Computed values

crystal	symmetry	case	expt.	functional	remark	theoretical bandgap [eV]
orthorhombic Sb7GaP2As6	Pmm2	fixed In7GaP2As6 cell	-	r2SCAN	-	0.0
Mo3Al	Fm-3m	-	Mo3Al (Pm-3n): band gap = 0 eV (a metal, no gap)	HSE06	-	0.0
tetragonal CsCoC4O4	I-4	-	-	r2SCAN	-	4.1
tetragonal CaLiBi	P4/nmm	-	-	PBEsol	-	0.7
tetragonal Mg4CeNdSi4	I4/mmm	-	-	HISS	-	0.0
tetragonal BaLa5S8	I-4	-	-	HSE06	-	0.0
tetragonal Pt7Ni	I4/mmm	-	-	r2SCAN	not the ground state	0.0
trigonal CsGeO6Br	P312	-	-	HSE06	-	3.7
Rb2LiRhF6	Fm-3m	-	-	AM05	-	1.8
tetragonal Al3Cu4	I4/mmm	fixed Ti3Cu4 cell	unstrained Al3Cu4 (monoclinic): band gap = 0 eV (metallic, no gap)	PBEsol+SOC	-	0.0
orthorhombic NbRu4Al3	Cmmm	(100) in-plane biaxial strain of +0.8%	-	HISS	-	0.0
tetragonal CuGa2PS2	I-4m2	-	-	PBEsol	-	0.4
trigonal TiMo2S8	P-3m1	fixed ZrMo2S8 cell	-	LDA	-	0.3
ZnInGaSe3Te	P1	+2.4% uniaxial strain along [100]	-	revM06	-	3.4
1T-HfTe2	P-3m1	+1.5% shear strain between [1-100] and [11-20]	-	LDA	-	0.0
hexagonal Sc3CoGa3Ge2	P-62m	-	-	AM05	-	0.0
orthorhombic HfZrO2Se2	Pmm2	-	-	rSCAN	-	1.0
AgSn2Se3	C2/c	-	-	PBEsol	-	0.0
monoclinic Mg2Cd3ZnS6	P2/m	-3% uniaxial deformation along [001]	-	WC	doubtful: the gap is so narrow that the bands may be crossed or inverted	0.1
calcium-ferrite-type CaGa2O4	Pnma	-	-	SG4	-	3.2
orthorhombic ordered GeSe0.5Te0.5	Pmn21	-	-	LDA	-	0.0
monoclinic Nb2Se3	P21/m	applied [001]–[010] shear of +3%	unstrained Nb2Se3 (P21/m): band gap = 0 eV (a metal, no gap)	HSE06	-	0.0
trigonal Ta2Ti3C2N3	P3m1	-	-	PBEsol	-	0.0
Al2Ni	I4/mcm	-	-	MN12-SX	-	0.0